Simulation summary

Compound; Space group; System; Method; Remark; Result; lab value
AlMoSiN; P6₃mc; -; DFT (PBEsol); -; "frequency of the lowest Γ-point optical mode (negative values denote imaginary frequencies) 51.88 cm⁻¹; ab-plane electron-phonon resistivity at room temperature 27.73 uOhm cm; e-ph resistivity at room temperature (I ∥ c) 53.23 uOhm cm; EPC constant λ 0.728; conduction-electron mean free path at room temperature 3.427 nm"; -
Lu₂InBiO₆; R3; -; r2SCAN+rVV10; -; reciprocal of the direction-averaged inverse hole effective mass 2.906 m_e; -
AgZn₂InSe₄; I4̄2m; -; HSE06 hybrid DFT; -; frequency of the lowest Γ-point optical mode (negative values denote imaginary frequencies) 48.53 cm⁻¹; -
antimonselite (Sb₂Se₃); -; -1% uniaxial deformation along [001]; r2SCAN+D3(BJ); -; frequency of the lowest Γ-point optical mode (negative values denote imaginary frequencies) 17.16 cm⁻¹; -
MgAu₂Sn; Fm3̄m; -; PET-OMat-S (machine-learned potential); -; frequency of the lowest Γ-point optical mode (negative values denote imaginary frequencies) 58.68 cm⁻¹; -
MgGa₂SiN₄; I4̄2m; -; DFT (PBEsol); -; "G_Hill 103.4 GPa; Young's modulus E in the Hill approximation 261.9 GPa; elastic constant C11 286.2 GPa; elastic constant C12 131.3 GPa; elastic constant C13 153.2 GPa"; -
Sc3As2S; Immm; -3% biaxial strain in the (100) plane; HSE06 hybrid DFT; without LO-TO splitting; highest-frequency Γ mode without LO–TO splitting 330 cm⁻¹; -
ordered Sc₀.₅In₀.₂₅Al₀.₂₅N; P2/m; -; HSE06 hybrid DFT; -; calculated minimum direct band gap 2.687 eV; -
SbInF6; R-3; -; HSE06 hybrid DFT; doubtful: it relaxed to a cell whose proportions differ from the given one's by over 8%; enthalpy of formation -2.44 eV/atom; -
Sc₂Ru₃Ga; Cmmm; -; DFT (PBEsol); -; "longitudinal wave velocity of the polycrystalline aggregate 5.605 km/s; polycrystalline shear wave velocity 2.862 km/s; Debye characteristic temperature from elastic data 387.4 K"; -
AlSb; P6₃/mmc; (0001) plane strained biaxially by +1%; HSE06 hybrid DFT; -; frequency of the lowest Γ-point optical mode (negative values denote imaginary frequencies) 107.3 cm⁻¹; -
FrLaO₂; P6₃/mmc; -; r2SCAN meta-GGA; -; static relative permittivity 22.4; -
ordered Rb₀.₅K₁.₅ZnAsH; Pm; -2.4% uniaxial deformation along [001]; DFT (PBEsol); -; "energy relative to the unstrained structure 0.973 meV atom⁻¹; σ_uniaxial (tensile > 0) -0.499 GPa"; -
RbCl₂; C2/m; using the CsCl₂ cell parameters; DFT (PBEsol); -; frequency of the lowest Γ-point optical mode (negative values denote imaginary frequencies) 22.32 cm⁻¹; -
GaAlNP; R3m; (0001) plane strained biaxially by +1%; MACE-MPA-0 (machine-learned potential); -; volume per atom 16.1 Å³/atom; -
AlPS4; I-4; -; PET-OMat-S (machine-learned potential); -; volume per atom 23.7 Å³/atom; AlPS4 (P222): volume 23.99 Å³/atom (diffraction)